With MS-PBEl, we obtain for BaLa₂Se₃ (P3̄m1, No. 164) a density of states within about 0.4 eV of the Fermi level of 0.448 states/eV per atom. With DFT-HSE06, we obtain for substitutional C on the B site (CB) (9-fold site) in Fe₃B₄ (Immm, No. 71) (substitution level 1/20) a density of states within about 0.4 eV of the Fermi level of 0.212 states/eV per atom, a spin polarisation near the Fermi level of -42.50 %, a net spin moment of the cell of 45.83 μB and a largest spin moment on one atom of 3.338 μB. Calculations on Ir₃Rh₃Pt (R3̄, No. 148) with BEEF-vdW yield a density of states within about 0.4 eV of the Fermi level of 1.235 states/eV per atom. Calculations on the RbIrPoO₆(112̄0) surface (P312, No. 149) (film thickness 5.5 Å) with DFT (LDA) yield a work function of 5.8 eV. With v2-sregTM, we obtain for the V₄W₃(001) surface (I4/mmm, No. 139) (film thickness 10.6 Å) a density of states within about 0.2 eV of the Fermi level of 1.270 states/eV per atom. Calculations on In₂Al₉GeAs₂Sb₁₀ (Cm, No. 8) (well-separated dopants) with MACE-MPA-0 (machine-learned potential) yield an interaction energy of the pair (negative for attraction) of 0.113 eV. With r²SCAN+D3(BJ), we obtain for a neutral Se vacancy defect (VSe) (site 3 of 3) in TaPtSSe₃ (P3m1, No. 156) (simulation box of 24 atoms) a mean outward shift of the defect site's first shell of neighbours of -0.010 Å and a largest shift of a host atom of 0.060 Å. Calculations on AlBSb₂ (I4̄2d, No. 122) with DFT-HSE06 yield a hole mass (harmonic mean over directions) of 0.340 m_e and an energy of mixing from AlSb and BSb in the P42/mnm structure of 198.6 meV/atom. With DFT-PBEsol, we obtain for Ca3Zn4 (Immm) a bulk modulus of 37 GPa. Calculations on Y₂Ir₃Rh (R3̄m, No. 166) with DFT-PBEsol yield a density of states within about 0.4 eV of the Fermi level of 0.722 states/eV per atom, a shear modulus (Hill average) of 89.90 GPa, a Young's modulus (Hill average) of 235.6 GPa, an elastic constant C11 of 342.7 GPa, an elastic constant C12 of 158.9 GPa and an elastic constant C13 of 129.2 GPa. Calculations on the PbSn₄Se₅(100) surface (C2/m, No. 12) (film thickness 12.2 Å) with DFT (LDA) (remark: doubtful: the cells may differ in a second way, such as a distortion that only some of them made, so their differences needn't come from the stated change) yield an electron affinity of 4.5 eV. Calculations on a neutral Sb vacancy defect (VSb) (next to 1 Al and 3 Ga) in Ga₂AlSb₃ (Cm, No. 8) (vs. pure elements, 36 atoms/cell) with DFT-r2SCAN (remark: doubtful) yield a formation energy of 3.2 eV. With HISS, we obtain for the (010) surface of NiAu5Cu6 (Cmmm) (5.8 Å film) (remark: doubtful) a density of states within about 0.2 eV of the Fermi level of 0.272 states/eV per atom. With DFT-r2SCAN, we obtain for substitutional C on the O site (CO) (site 2 of 2) in CaIrO3-type magnesium metasilicate (substitution level 1/36) a lattice constant a of 2.699 Å, a lattice constant b of 9.179 Å, a lattice constant c of 6.632 Å, a mean distance from the doped site to its 2 nearest neighbours of 1.895 Å and a change in volume per atom of 1.125 %. Calculations on the ordered In₀.₄Ga₀.₂Al₀.₄As(010) surface (Imm2, No. 44) (film thickness 8.3 Å) with DFT-HSE06 yield an ionization energy of 5.5 eV. Calculations on the (010) facet of strontium tungsten oxide (SrWO₄) (P2/c, No. 13) (film thickness 11.6 Å) with HISS yield an electron affinity of 2.6 eV. With DFT-r2SCAN, we obtain for a neutral Cu vacancy defect (VCu) (site 2 of 2) in BaNiCu₂ (R3m, No. 160) (simulation box of 32 atoms) a mean outward shift of the defect site's first shell of neighbours of 0.006 Å and a largest shift of a host atom of 0.279 Å. Calculations on La3PAs2 (Immm) with DFT-r2SCAN yield a lattice constant a of 4.349 Å, a lattice constant b of 6.156 Å, a lattice constant c of 13.06 Å, a density of 5.677 g/cm³, a mean distance to the nearest neighbour of 3.062 Å and a mean distance from La to its 6 nearest neighbours of 3.077 Å. With DFT-r2SCAN, we obtain for IrPd₂Te₆ (P3̄1m, No. 162) a volume of 25 Å³/atom. With AM05, we obtain for substitutional Pt on the Cu site (PtCu) in stannite-type Cu₂HgGeS₄ (substitution level 1/8) (remark: doubtful: it includes the strain energy of another functional's geometry) a substitution energy of 1.5 eV. With DFT (LDA), we obtain for substitutional Au on the Hg site (AuHg) in AgHg₂BS₄ (Pmn2₁, No. 31) (substitution level 1/8) (remark: doubtful: it includes the strain energy of another functional's geometry) a substitution energy of 1.3 eV. Calculations on La8SbAs4S3 (R-3m) with DFT-PBEsol yield a theoretical band gap of 0.0 eV. Calculations on a neutral Si vacancy (next to 5 Si, 3 Ti and 2 V) in TiV2Si6 (C222) (36-atom cell) with HISS yield a density of states within about 0.4 eV of the Fermi level of 0.287 states/eV per atom. Calculations on the RbNaSe(100) surface (P4/nmm, No. 129) (film thickness 4.8 Å) with PBEsol+D3(BJ) yield an electron affinity of 1.3 eV. Calculations on the Zr₄GaSi(101) surface (P4/mcc, No. 124) (film thickness 6.2 Å) with r²SCAN+SOC yield a work function of 3.4 eV. With HSE06+D3, we obtain for niobium trisulphide-I a theoretical band gap of 1.2 eV. In experiments on it, the band gap is 1.0 eV (photoconduction edge). Calculations on substitutional Bi on the Pt site (BiPt) in CaF2-type platinum dialuminide (substitution level 1/16) with DFT-PBEsol yield a density of states within about 0.4 eV of the Fermi level of 0.363 states/eV per atom. Calculations on the (0001) facet of diindium tritelluride (In₂Te₃) (R3̄c, No. 167) (film thickness 13.3 Å) with DFT-HSE06 (remark: doubtful: it includes the strain energy of another functional's geometry) yield a surface energy of 0.1 J/m2. Calculations on the (101) surface of TiAu2 (I4/mmm) (15.8 Å film) with SOGGA yield a work function of 4.9 eV. Calculations on the PdCu₂(001) surface (I4/mmm, No. 139) (film thickness 13.4 Å) with DFT-r2SCAN yield a work function of 4.4 eV. With TM, we obtain for K2MgGeSe4 (I-42m) a mean electron effective mass of 0.58 m_e. Calculations on Ta₂W (Cmcm, No. 63) with HISS yield a density of states within about 0.2 eV of the Fermi level of 0.652 states/eV per atom.